Computed values

Ta₅TiC₅Si in Cm, neutral C interstitial, 36-atom cell / PBEsol+DMFT / largest lasting moment of a d shell in the paramagnet: 0.068 μB / largest instantaneous moment of a d shell: 1.518 μB
TiV₂Ir in F4̄3m / PBEsol / density of states within about 0.2 eV of the Fermi level: 0.714 states/eV per atom / mean Fermi velocity: 3.808 10⁵ m/s / shear modulus (Hill average): 88.43 GPa / Young's modulus (Hill average): 235.3 GPa / elastic constant C11: 384.5 GPa / elastic constant C12: 155.1 GPa
W₂IrRh in P4/mmm / PBEsol / density of states within about 0.2 eV of the Fermi level: 0.451 states/eV per atom / mean Fermi velocity: 7.267 10⁵ m/s / shear modulus (Hill average): 188.5 GPa / Young's modulus (Hill average): 477.8 GPa / elastic constant C11: 695.6 GPa / elastic constant C12: 103.2 GPa
KNb3O8 in Cmcm, S substituting for O (site 4 of 5), 6.25% S / r2SCAN+D3(BJ)-ATM / calculated widest gap near the Fermi level: 2.088 eV / calculated gap between filled and empty levels: 2.088 eV [lab value: undoped KNb3O8 (Cmcm): band gap 3.7 eV (powder)]
Y₂Zn₆Ge₃ in P6̄2m / vdW-DF-cx (remark: doubtful: it includes the strain energy of another functional's geometry) / formation energy: -0.4 eV per atom
MgZn₄S₃Te₂(112̄0) surface in R3m, 4.0 Å film / r2SCAN / ionization potential: 6.2 eV
BaPbSrCaTe4 in P2/m / r2SCAN / transverse speed of sound in a polycrystal: 1.964 km/s / elastic Debye temperature: 194.0 K
K2IrCl2Br4 in C2/m, (110) surface, 11.5 Å film / WC / net magnetic moment: 0.1 μB per atom